Computed values

Within MACE-MPA-0 (machine-learned potential), Al2Sc2YN5 (space group #160) (remark: without LO-TO splitting) is found to have a highest-frequency Γ mode without LO–TO splitting of 659 cm-1.
Within PET-MAD-S 1.6 (machine-learned potential), zinc monoxide (ZnO) (+1% uniaxial strain along [11-20]) (remark: without LO-TO splitting) is found to have a highest-frequency Γ mode without LO–TO splitting of 541 cm-1. When ZnO (P63mc) is measured, the highest zone-centre phonon is 552 cm⁻¹ (the silent B1 mode, at 10 K, by inelastic neutron scattering, on a single crystal).
2H-gallium monosulfide was studied in PBEsol+D3(BJ) (remark: without LO-TO splitting), where its highest-frequency Γ mode without LO–TO splitting equals 379 cm-1. Measurements on GaS (P63/mmc) find a highest zone-centre phonon of 359 cm⁻¹ (layered hexagonal, Raman spectroscopy).
Ga2Nb (space group #191) was studied in r²SCAN (remark: without LO-TO splitting), where its highest-frequency Γ mode without LO–TO splitting equals 218 cm-1.
MnCo4Ni3 (space group P-4m2) was studied in MEAM (force field) (remark: without LO-TO splitting), where its highest-frequency Γ mode without LO–TO splitting equals 300 cm-1.
Within PBE+D3(BJ), 1T-stannic selenide (space group #164) (at 2 GPa) (remark: without LO-TO splitting) is found to have a highest-frequency Γ mode without LO–TO splitting of 244 cm-1.
Within GGA-PBEsol, CuPt-ordered In0.5Ga0.5P (space group #160) (remark: without LO-TO splitting) is found to have a highest-frequency Γ mode without LO–TO splitting of 352 cm-1. Measurements on In0.5Ga0.5P (alloy, F-43m) find a highest zone-centre phonon of 372 cm⁻¹ (infrared transmission).
Within GGA-PBEsol, AlPO4 (space group I-4) (+2.4% uniaxial strain along [110]) (remark: without LO-TO splitting) is found to have a highest-frequency Γ mode without LO–TO splitting of 1102 cm-1.
Within LDA, a 2D form of stannous selenide (SnSe) (+0.75% biaxial strain in its plane) (remark: without LO-TO splitting) is found to have a highest-frequency Γ mode without LO–TO splitting of 200 cm-1.
AlB2-type titanium diboride (at 12 GPa) was studied in GGA-PBEsol (remark: without LO-TO splitting), where its highest-frequency Γ mode without LO–TO splitting equals 949 cm-1.
Within PET-OMAD-S (machine-learned potential), Hg2SSe (space group Cm) (remark: without LO-TO splitting) is found to have a highest-frequency Γ mode without LO–TO splitting of 259 cm-1.
Within GGA-PBE, Au5Sr (space group #191) (-0.75% uniaxial strain along [0001]) (remark: without LO-TO splitting) is found to have a highest-frequency Γ mode without LO–TO splitting of 164 cm-1.